Simulation summary

According to hybrid DFT (HSE06), SnCsO6I [P312] (remark: without LO-TO splitting) has a highest optical phonon frequency at Γ of 713 cm⁻¹.
According to DFT (PBEsol), epsilon-Ti2N [P42/mnm] (remark: without LO-TO splitting) has a highest optical phonon frequency at Γ of 658 cm⁻¹.
According to DFT (PBEsol), Pb3NbTi2Mg6 [C2/m] (remark: without LO-TO splitting) has a highest optical phonon frequency at Γ of 293 cm⁻¹.
At the hybrid DFT (HSE06) level, Sn2Hf [Cmcm] ((001) plane strained biaxially by -1.5%) (remark: without LO-TO splitting) shows a highest optical phonon frequency at Γ of 184 cm⁻¹.
At the hybrid DFT (HSE06) level, VTlK2Se4 [I-42m] (remark: without LO-TO splitting) shows a highest optical phonon frequency at Γ of 381 cm⁻¹.
At the hybrid DFT (HSE06) level, Ga2Ru2YC [P4/mmm] (remark: without LO-TO splitting) shows a highest optical phonon frequency at Γ of 498 cm⁻¹.
At the DFT (PBEsol) level, ordered Mo0.25W0.75O3 [Pm] (remark: without LO-TO splitting) shows a highest optical phonon frequency at Γ of 1031 cm⁻¹.
At the LDA+SOC level, In4Sb3Bi [P-43m] ((001) plane strained biaxially by +1.5%) (remark: without LO-TO splitting) shows a highest optical phonon frequency at Γ of 170 cm⁻¹.
At the hybrid DFT (HSE06) level, PtRh2Hf [P4/mmm] (remark: without LO-TO splitting) shows a highest optical phonon frequency at Γ of 219 cm⁻¹.
According to DFT (r2SCAN), ordered HgSn0.5Ge0.5P2 [I-4] (remark: without LO-TO splitting) has a highest optical phonon frequency at Γ of 363 cm⁻¹.
At the DFT (r2SCAN) level, Rb2SeBr4 [I4/mmm] ((110) plane strained biaxially by -1%) (remark: without LO-TO splitting) shows a highest optical phonon frequency at Γ of 167 cm⁻¹.
At the DFT (r2SCAN) level, AlNbO4 [I-4m2] (+1% biaxial strain in the (001) plane) (remark: without LO-TO splitting) shows a highest optical phonon frequency at Γ of 684 cm⁻¹.
At the BEEF-vdW level, Ga3Ir2 [P-3m1] (remark: without LO-TO splitting) shows a highest optical phonon frequency at Γ of 227 cm⁻¹.
At the DFT (PBEsol) level, BiInBa2O6 [R-3] (remark: without LO-TO splitting) shows a highest optical phonon frequency at Γ of 642 cm⁻¹.
According to DFT (r2SCAN), PdNb2Si2 [Immm] (remark: without LO-TO splitting) has a highest optical phonon frequency at Γ of 488 cm⁻¹.
According to DFT (PBEsol), Ag2SiTeO6 [R3] (remark: without LO-TO splitting) has a highest optical phonon frequency at Γ of 693 cm⁻¹.
In experiments on unstrained Te (crystalline tellurium (helical chains), P3121), the highest zone-centre phonon is 144 cm⁻¹ (Raman spectroscopy). At the PBEsol+D3 level, Te [P3121] (+1% uniaxial strain along [0001], other dimensions held) (remark: doubtful: it relaxed to a cell whose proportions differ from the given one's by over 8%; without LO-TO splitting) shows a highest optical phonon frequency at Γ of 127 cm⁻¹.
According to SevenNet-0+D3(BJ) (machine-learned potential), ordered In0.5Ga0.5Se0.75Te0.25 [Cm] ((100) plane strained biaxially by -1%) (remark: without LO-TO splitting) has a highest optical phonon frequency at Γ of 261 cm⁻¹.
According to DFT (PBEsol), MgCdSSe [Pmc21] (remark: without LO-TO splitting) has a highest optical phonon frequency at Γ of 340 cm⁻¹.
In experiments on FeSi (cubic B20, P213), the highest zone-centre phonon is 454 cm⁻¹ (single crystal, 4 K, far-infrared reflectivity). According to PET-OMAD-S (machine-learned potential), B2 iron monosilicide (remark: without LO-TO splitting) has a highest optical phonon frequency at Γ of 324 cm⁻¹.
At the DFT (PBEsol) level, AlIn2Sb3 [I-4m2] (remark: without LO-TO splitting) shows a highest optical phonon frequency at Γ of 305 cm⁻¹.
According to DFT (PBEsol), ScBSe3 [R-3c] (remark: without LO-TO splitting) has a highest optical phonon frequency at Γ of 721 cm⁻¹.
In experiments on MgSO4 (Pnma), the highest zone-centre phonon is 1256 cm⁻¹ (powder, Raman spectroscopy). At the DFT (r2SCAN) level, anhydrous magnesium sulfate [Cmcm] (remark: without LO-TO splitting) shows a highest optical phonon frequency at Γ of 1244 cm⁻¹.
At the DFT (r2SCAN) level, diyttrium triselenide [C2/m] (remark: without LO-TO splitting) shows a highest optical phonon frequency at Γ of 225 cm⁻¹.